Ba₂AlAsO₆ (Fm3̄m) by r2SCAN meta-GGA => ρ 6.64 g/cc, decomposition energy (negative if stable) 278 meV per atom, cohesive energy of the solid 5.26 eV atom⁻¹
ThP2Se6 (P42/m) by HSE06 hybrid DFT => calculated energy gap 2.56 eV
NiMn₁₂Cl₂₀F₆ (P3̄) by r2SCAN+U => calculated E_g (direct) 2.54 eV
La₂NiFeO₆ (P2₁/c) by a test of r2SCAN+U's magnetic order (no splitting calculated) => HSE06 mean altermagnetic band splitting 0.000 eV
LaAuIn (P63/mmc), no spin by DFT (PBE) => volume per atom 26.2 Å³/atom; vs experiment: LaAuIn (P-62m): volume = 24.79 Å³/atom (diffraction)
La₅OsS₃Cl (R3m) by r2SCAN meta-GGA => G-modulus 26 GPa, E 68 GPa
GeH4 (I41/a) by r2SCAN+D4 => magnetization M 0.00 μB/atom
NaPbF₃ (R3c) by r2SCAN+rVV10 => volume per atom 15.3 Å³/atom